| Crystal | Symmetry | Case | Theory | Remark | Result | measured |
|---|---|---|---|---|---|---|
| Co₂PdNi₂ | I4/mmm, tetragonal | - | MACE-MPA-0 (machine-learned potential) | - | elastic modulus C44 131.0 GPa; Hill-averaged Poisson ratio 0.289; polycrystalline P-wave velocity 5.883 km s⁻¹; aggregate shear-wave velocity VS 3.203 km s⁻¹; ΘD (elastic) 465.5 K | - |
| TaTe₅ | Cmcm, orthorhombic | 2D sheet, 2-layer-thick film | r2SCAN+D3(BJ)-ATM | doubtful | work function 4.15 eV | - |
| Y₃Ni₈Ga | Cm, monoclinic | - | LDA | - | N(E) within ~0.4 eV of EF 0.783 states/eV per atom | - |
| Rb₄SeTe | R3̄m, rhombohedral | - | TM | - | effective mass of electrons 0.31 m_e | - |
| antimony(III) sulfide (Sb₂S₃) | P1̄, triclinic | 2D sheet, 2-layer-thick film | LDA | - | ionization energy 5.68 eV | - |
| CrAl₄ | - | slab cut parallel to the (101) plane, thickness ≈ 12 Å, indexed as {215} in the underlying tetragonal cell, Ga substituted for the outermost Al | rMS-RPBEl | doubtful | work function 4.18 eV | - |
| La₂BiSbO₈ | I4̄, tetragonal | - | PBEsol | - | effective mass of electrons 0.54 m_e | - |
| Sc₂RuSn(110) surface | P4/mmm, tetragonal | 9.1 Å thick film | HSE06 | doubtful | N(E) within ~0.2 eV of EF 0.558 states/eV per atom | - |
| gallium(III) phosphide (GaP) | P4₂/mnm, tetragonal | - | HSE06 | - | formation energy from the elements -0.42 eV atom⁻¹ | GaP (F-43m): formation enthalpy -103 kJ/mol (from red phosphorus, at 298 K, by solution calorimetry in liquid tin) |
| In7GaAs6Sb2 | Pm | - | vdW-DF3-opt1 | - | formation energy from the elements -0.16 eV atom⁻¹ | - |
| Ca2Ga2Al5 | P4/mmm | - | PBEsol | - | N(E) within ~0.4 eV of EF 0.333 states/eV per atom | - |
| SrTaNO2 | P4mm | S substituting for N, 1 in 6 | r2SCAN+rVV10 | - | substitution energy E_sub 0.39 eV | - |
| Y2Pt3Pd3 | Pmmm | Zn substituting for Pt (site 3 of 3), 1 in 12 | PBEsol | - | substitution energy E_sub -0.03 eV | - |
| Li2TlCl3 | Immm | (010) surface, 12.8 Å film | PBEsol | - | electron affinity χ 2.86 eV | - |
| MgZn₅O₆(100) surface | C2/m, monoclinic | 19.1 Å thick film | HSE06 | - | surface energy per unit area 0.70 J m-2 | - |
| TiV₅W₆(001) surface | Immm, orthorhombic | 19.5 Å thick film | HSE06 | - | N(E) within ~0.2 eV of EF 0.798 states/eV per atom | - |
| Ba2Cu4Zn5 | C2/m | (100) surface, 10.2 Å film | r2SCAN+SOC | - | N(E) within ~0.2 eV of EF 0.428 states/eV per atom | - |
| LaRu2GeSi | I4mm | neutral La vacancy, 25-atom cell, from the pure elements | PBEsol | - | formation energy 5.06 eV | - |
| Ta₃WMo₈ | Immm, orthorhombic | - | PBEsol | - | atomic volume 15.9 A^3/atom | - |
| MgSc₂In(110) surface | Pmmm, orthorhombic | 5.2 Å thick film | r2SCAN+SOC | - | work function 3.77 eV | - |
| CdPSe2S | C2/m | sheet, 1 layer | LDA+SOC | doubtful: it includes the strain energy of another functional's geometry | formation energy from the elements -0.30 eV atom⁻¹ | - |
| MnNiGe(001) surface | Pnma, orthorhombic | 3.5 Å thick film | PBEsol | - | calculated energy band gap 0.00 eV | - |
| NiCuZnAl(110) surface | F4̄3m, cubic | 6.1 Å thick film | r²SCAN | - | calculated energy band gap 0.00 eV | - |
| Fe4GaSn2Ge | I4mm | - | BEEF-vdW | doubtful: it includes the strain energy of another functional's geometry | formation energy from the elements 0.21 eV atom⁻¹ | - |
| Mn₂Fe₄Co(112̄0) surface | R3m, rhombohedral | 6.1 Å thick film | r²SCAN | - | average nearest-neighbor distance 2.465 Å; slab thickness d between the centres of the outermost atoms 5.634 Å; minimum nearest-neighbour distance 2.302 Å | - |
| Y4BiAs2Se | P2/m | neutral Y vacancy (next to 3 As, 2 Bi and 1 Se), 32-atom cell, from the pure elements | PBEsol | - | formation energy 3.61 eV | - |
| radium oxide (RaO) | P6₃/mmc, hexagonal | (112̄0) surface, 3.9 Å thick film | r²SCAN | - | electron affinity χ 0.81 eV | - |
| TiFe₂In(110) surface | P4/mmm, tetragonal | 6.4 Å thick film | BEEF-vdW | doubtful | magnetization M 0.73 μB/atom | - |
| Pd₅Ag | Cmmm, orthorhombic | - | r²SCAN | - | atomic volume 15.3 A^3/atom | - |
| PdZrSb₂ | - | slab cut parallel to the (100) plane, roughly 8 angstroms thick, using the ordered phase's crystallographic axes, outermost antimony atoms replaced by tin | PBEsol | - | N(E) within ~0.2 eV of EF 0.698 states/eV per atom | - |
| La₆MoO₁₂ | R3̄, rhombohedral | - | HSE06 | - | calculated widest band gap in the vicinity of the Fermi level 3.920 eV; calculated highest occupied to lowest unoccupied eigenvalue gap 3.920 eV | - |
| CaMgF₄(001) surface | C2/c, monoclinic | 7.8 Å thick film | r2SCAN+D4 | - | surface energy per unit area 0.78 J m-2 | - |